Calculated properties

NaAgCl2 (space group P4/mmm) / DFT-PBE / direction-averaged hole mass m_h (harmonic mean): 0.737 m_0 / G_VRH: 11.28 GPa / Young's modulus E in the Hill approximation: 30.37 GPa / stiffness matrix element C11: 46.88 GPa / stiffness matrix element C12: 27.61 GPa
YTlS2 (space group R-3m), in the unit cell of TlBiS2 / DFT-r2SCAN / direction-averaged hole mass m_h (harmonic mean): 0.369 m_0
WS2 (space group P63/mmc) / PBE+D3(BJ) / direction-averaged hole mass m_h (harmonic mean): 0.630 m_0; vs measured: WS2 (single layer, P63/mmc): hole mass = 0.4 m_e (monolayer, film, 110 K, ARPES)
Bi2OSI2 (space group P-4m2) / rev-vdW-DF2 / direction-averaged hole mass m_h (harmonic mean): 0.878 m_0
HfAl2SrO6 (space group Imm2) / DFT-PBE (remark: doubtful) / direction-averaged hole mass m_h (harmonic mean): 1.203 m_0
GaAlN2 (space group Cm), -2% biaxial strain in the (010) plane / DFT-PBE / direction-averaged hole mass m_h (harmonic mean): 0.547 m_0 / elastic strain energy: 10.82 meV atom⁻¹ / ⟨σ_∥⟩ (tension positive): -7.676 GPa
defect chalcopyrite zinc gallium telluride / DFT (LDA) / direction-averaged hole mass m_h (harmonic mean): 0.184 m_0
CuNaS (space group P4/nmm), (001) biaxial strain, ε = +1% / DFT-r2SCAN / direction-averaged hole mass m_h (harmonic mean): 0.548 m_0 / elastic strain energy: 0.910 meV atom⁻¹ / ⟨σ_∥⟩ (tension positive): 0.940 GPa
Sn2ZnCdO6 (space group R3), (0001) biaxial strain, ε = +0.5% / DFT-PBE / direction-averaged hole mass m_h (harmonic mean): 2.856 m_0 / elastic strain energy: 0.443 meV atom⁻¹ / ⟨σ_∥⟩ (tension positive): 1.526 GPa
GaAlP2 (space group R3m), -3% uniaxial strain along [1-100] / GLLB-SC / direction-averaged hole mass m_h (harmonic mean): 0.303 m_0
ScKSiO4 (space group P63), in the unit cell of KAlSiO4 / WC / direction-averaged hole mass m_h (harmonic mean): 2.788 m_0
Mg2STe (space group P3m1) / DFT-PBEsol / direction-averaged hole mass m_h (harmonic mean): 0.478 m_0
TiAl2PbO6 (space group I-42m) / DFT-PBEsol (remark: doubtful) / direction-averaged hole mass m_h (harmonic mean): 0.781 m_0
CuRbO (space group I4/mmm) / DFT-r2SCAN (remark: doubtful) / direction-averaged hole mass m_h (harmonic mean): 5.724 m_0
TiZr3Ba4O12 (space group P4/mmm) / DFT-r2SCAN (remark: doubtful) / direction-averaged hole mass m_h (harmonic mean): 1.496 m_0
Sb2O5 (antimony(V) oxide) (space group P21/c) / DFT-r2SCAN (remark: doubtful) / direction-averaged hole mass m_h (harmonic mean): 1.233 m_0
WHfO5 (space group I4mm) / DFT-PBE (remark: doubtful) / direction-averaged hole mass m_h (harmonic mean): 1.620 m_0
Ba2H3NO6 (space group P-62m) / DFT-r2SCAN / direction-averaged hole mass m_h (harmonic mean): 1.393 m_0
Ta2O5 (tantala) (space group Pmmn), (010) biaxial strain, ε = +0.75% / DFT-PBE / direction-averaged hole mass m_h (harmonic mean): 2.362 m_0 / elastic strain energy: 1.290 meV atom⁻¹ / ⟨σ_∥⟩ (tension positive): 2.134 GPa
β-Si3N4 (space group P63/m) / vdW-DF-cx / direction-averaged hole mass m_h (harmonic mean): 0.991 m_0
ZnH2O2, 2D sheet / LDA+U (remark: doubtful) / direction-averaged hole mass m_h (harmonic mean): 1.303 m_0
Sc2I3Br3 (space group R3) / PBE+D3(BJ) / direction-averaged hole mass m_h (harmonic mean): 0.686 m_0 / G_VRH: 9.06 GPa / Young's modulus E in the Hill approximation: 22.30 GPa / stiffness matrix element C11: 37.59 GPa / stiffness matrix element C12: 10.25 GPa
AuHO (space group Aem2) / PBE+D3(BJ) (remark: doubtful: the gap is so narrow that the bands may be inverted) / direction-averaged hole mass m_h (harmonic mean): 0.451 m_0
Sc2SrB2O7 (space group R32) / DFT-r2SCAN (remark: doubtful) / direction-averaged hole mass m_h (harmonic mean): 4.928 m_0
B4N3P (space group R-3m), applied [1-100]–[11-20] shear of +4.5% / DFT (LDA) (remark: doubtful) / direction-averaged hole mass m_h (harmonic mean): 1.028 m_0
chalcopyrite silver aluminum telluride, (001) biaxial strain, ε = +1.5% / DFT-PBE / direction-averaged hole mass m_h (harmonic mean): 0.246 m_0 / elastic strain energy: 1.945 meV atom⁻¹ / ⟨σ_∥⟩ (tension positive): 0.655 GPa
Ti2ZrHfO8 (space group C222), (100) biaxial strain, ε = +1% / GLLB-SC (remark: doubtful) / direction-averaged hole mass m_h (harmonic mean): 3.805 m_0
HfZrSi2O8 (space group Amm2) / GLLB-SC / direction-averaged hole mass m_h (harmonic mean): 1.563 m_0
Cd2TeSe (space group Cm), +3% uniaxial strain parallel to [010] / vdW-DF-cx / direction-averaged hole mass m_h (harmonic mean): 0.184 m_0 / elastic strain energy: 2.169 meV atom⁻¹ / uniaxial stress σ (positive in tension): 0.687 GPa
GeC7 (space group P-43m) / DFT-PBE / direction-averaged hole mass m_h (harmonic mean): 0.348 m_0
TiF2Cl2 (space group Cmmm), (010) biaxial strain, ε = +0.5% / DFT (LDA) (remark: doubtful) / direction-averaged hole mass m_h (harmonic mean): 1.432 m_0
Zn5S3Se2 (space group R3m) / r2SCAN+rVV10 / direction-averaged hole mass m_h (harmonic mean): 0.398 m_0